{"compound": "double perovskite Ba₂YNbO₆", "method": "DFT (r2SCAN)", "average volume per atom [Å3/atom]": 15.1, "lab value": "volume 14.99 Å³/atom (diffraction)"}
{"compound": "Hf₂Ni₂Sn", "space_group": "P4/mbm", "method": "MACE-MPA-0 (machine-learned potential)", "average volume per atom [Å3/atom]": 16.9}
{"compound": "TiSnS4", "space_group": "Imma", "method": "PET-OMat-S+D3(BJ) (machine-learned potential)", "average volume per atom [Å3/atom]": 21.0}
{"compound": "Cd6MgHg5S6Te6", "space_group": "P31m", "method": "PET-OMat-S+D3(BJ) (machine-learned potential)", "average volume per atom [Å3/atom]": 29.8}
{"compound": "GaAs", "method": "RPBE", "average volume per atom [Å3/atom]": 24.7, "lab value": "volume 22.59 Å³/atom (diffraction)"}
{"compound": "InGaScAlO6", "space_group": "Cm", "method": "MACE-MPA-0 (machine-learned potential)", "average volume per atom [Å3/atom]": 12.2}
{"compound": "CaMgTi4O8", "space_group": "Amm2", "method": "DFT-PBE", "average volume per atom [Å3/atom]": 10.5}
{"compound": "AuInTe₂", "space_group": "P3m1", "method": "DFT-PBEsol", "average volume per atom [Å3/atom]": 32.7}
{"compound": "SbI₃Cl₃F₅", "space_group": "P1", "method": "PBE+D3(BJ)", "average volume per atom [Å3/atom]": 26.9}
{"compound": "Ga₃Al₂P₂As₃", "space_group": "R3m", "method": "SevenNet-l3i5 (machine-learned potential)", "average volume per atom [Å3/atom]": 22.4}
{"compound": "CrFeBr₆", "space_group": "R3", "method": "rev-vdW-DF2", "remark": "not the ground state", "average volume per atom [Å3/atom]": 26.7}
{"compound": "LiCuO", "space_group": "I4/mmm", "method": "DFT-PBE", "average volume per atom [Å3/atom]": 11.7, "lab value": "volume 11.50 Å³/atom (diffraction)"}